Computed values

Task: estimate the r2SCAN meta-GGA result for a Mo2Zn3Ga(21-30) slab (No. 194).
Answer: surface formation energy 1.76 J m-2

Q: What does r2SCAN meta-GGA give for 9R elemental lithium (No. 166)?
A: The volume is 21.1 Å^3/atom.
Experimentally, it has a volume of 21.06 Å³/atom (20 K, diffraction).